Compound	Symmetry	System	observed	Method	Result
CaCeSc4Nb6O24	P-1	element: O	-	r²SCAN	surface V_O formation energy 4.26 eV
ordered Mg0.2Zn0.8O	P21	-	-	r2SCAN+rVV10	enthalpy of formation -1.91 eV per atom
Sc6Ta3C6S2Br	P-3m1	-	-	r²SCAN	enthalpy of formation -1.22 eV per atom
CaPdO2	P4/mmm	-	-	r²SCAN	atomic volume 12.7 A^3/atom
Ga2O3	R-3m	-	Ga2O3 (corundum, R-3c): density 6.44 g/cm³ (calculated from unit cell); Ga2O3 (β, monoclinic, C2/m): cohesive energy 4.9031 eV per atom (0 K)	r2SCAN+rVV10	theoretical density 5.89 g/cm³; ΔE vs. competing phases 188 meV per atom; cohesive energy per atom 4.88 eV per atom
(010)-oriented Ba6Hf5TiO18 surface	Amm2	-	-	r²SCAN	surface energy per unit area 1.42 J/m2
(01-18)-oriented YZrCu2As3 surface	R3m	-	-	r²SCAN	surface energy per unit area 0.71 J/m2
Ca9(OH)16Te·H2O	Cm	-	-	r2SCAN+rVV10	magnetic moment 0.00 μB/atom
(211)-oriented HfNi12Zn3 surface	Im-3m	-	-	r²SCAN	surface energy per unit area 2.24 J/m2
CuGa2O2(PO4)	C2/c	(021) surface	-	r²SCAN	surface energy per unit area 0.61 J/m2
CuAlSi2As4	I-4	-	-	HSE06	magnetic moment 0.00 μB/atom
CaFeO3	Pnma	-	ordered moment 3.5 μB (for Fe, the larger of two Fe moments, in a spiral model, at 15 K, by neutron diffraction, on a powder)	r2SCAN+U	highest magnetic moment on any atom 3.48 Bohr magnetons; saturation magnetization 0.87 T; magnitude of the spin polarization at the Fermi level 100 %; energy of the lowest non-ferromagnetic order relative to the ferromagnetic state 15 meV per magnetic atom
Na2ZnNiO4	P4122	-	-	HSE06	calculated energy gap 2.49 eV
Na3TmSi2O7	P63	-	-	r²SCAN	K0 79 GPa
Nb10Mo2C11	Cm	-	-	r²SCAN	magnetic moment 0.00 μB/atom
TiTaO4	P2/m	-	-	r2SCAN+rVV10	energy of exfoliation 23.4 meV/Å^2
CrVO3	R3c	-	-	HSE06	highest magnetic moment on any atom 2.41 Bohr magnetons; saturation magnetization 0.00 T; energy of the lowest non-ferromagnetic order relative to the ferromagnetic state -37 meV per magnetic atom
Tc9Al8Ge10	Cm	-	-	r²SCAN	atomic volume 14.2 A^3/atom
Cu2MgI4	P-3m1	-	-	r2SCAN+rVV10	shear modulus of elasticity 11 GPa; Young's modulus (Y) 29 GPa
(110)-oriented Li3NbSe4 surface	Pna21	-	-	r2SCAN+rVV10	surface energy per unit area 0.33 J/m2
CsBaCaH3S	P4/nmm	-	-	HSEsol	enthalpy of formation -1.00 eV per atom
HgW2Se2S2	P-3m1	carriers: both	-	HSE06 with spin-orbit coupling where it matters, averaged at 300 K, over all directions	HSE06 mean hole effective mass mh* 0.41 m0
Li3GeBO5	Pna21	-	-	B3LYP	magnetic moment 0.00 μB/atom
In2BiP	I-42d	-	-	r2SCAN+rVV10	enthalpy of formation -0.16 eV per atom